Tl2H2IBr3 (space group Fmm2) was studied in r2SCAN, where its mean electron effective mass equals 0.32 electron masses.

Within GW (G0W0 from PBE), wurtzite GaP (space group P63mc) is found to have a computed band gap of 2.02 eV. Experiment gives GaP (P63mc) a band gap of 2.19 eV (nanostructure, film, 10 K, photoluminescence excitation).